Computed values

- SrLaCuGaO5 (Cm): r²SCAN+U theoretical band gap Eg 1.4 eV
- rhombohedral Ag12TeO7 (R-3): HSE06 theoretical band gap Eg 0.0 eV
- hexagonal Ca2Ni12Ge7 (P-6): r2SCAN theoretical band gap Eg 0.0 eV
- monoclinic PbCd2ZnF8 (P2/m): HSE06 theoretical band gap Eg 4.9 eV
- triclinic CaAuF5 (P-1): HSE06 theoretical band gap Eg 4.6 eV
- monoclinic Zr4CS5 (C2/m): HSE06 theoretical band gap Eg 0.0 eV
- triclinic C13H12AgN3O3 (P-1): r²SCAN+rVV10 theoretical band gap Eg 2.0 eV
- monoclinic KAgHfSe2S (P21/m): HSE06 theoretical band gap Eg 1.7 eV
- monoclinic Mg2ZnNiO4 (P2/m): HSE06 theoretical band gap Eg 4.7 eV
- monoclinic ErPN2 (P21/m): HSE06 (remark: 4f levels left out) theoretical band gap Eg 0.8 eV
- orthorhombic Pt3Pb2Se2 (Cmcm): HSE06 theoretical band gap Eg 0.0 eV
- tetragonal Zn2SiO4 (I-42m): HSE06 theoretical band gap Eg 4.6 eV [experiment: Zn2SiO4 (willemite, R-3): band gap 5.4 eV]
- Ca3ScTa3N8 (R-3m): HSE06 theoretical band gap Eg 0.7 eV
- bct Sn (I4/mmm): HSE06 theoretical band gap Eg 0.0 eV [experiment: Sn (α): band gap 0.0 eV (0 K, direct)]
- tetragonal Fr2EuF4 (I4/mmm): HSE06 theoretical band gap Eg 1.1 eV
- triclinic SrGeO3 (P-1): HSE06 theoretical band gap Eg 5.2 eV [experiment: SrGeO3 (cubic perovskite, Pm-3m): band gap 2.7 eV]
- tetragonal Ti4VFe5 (P4/mmm): r2SCAN theoretical band gap Eg 0.0 eV
- tetragonal CeNiPN (P4/nmm): r2SCAN theoretical band gap Eg 0.0 eV
- tetragonal CsAmTe4 (P4/nbm): HSE06 theoretical band gap Eg 0.2 eV
- orthorhombic ScTe2 (Cmcm): HSE06 theoretical band gap Eg 0.0 eV
- trigonal Sc4V2O9 (P-3c1): HSE06 theoretical band gap Eg 3.0 eV
- trigonal HfTi3Al2 (P-3m1): r2SCAN theoretical band gap Eg 0.0 eV
- orthorhombic CsPu2F7 (Cmmm): HSE06 theoretical band gap Eg 3.9 eV
- Ag3TiBr2F6 (C2/m): HSE06 theoretical band gap Eg 0.0 eV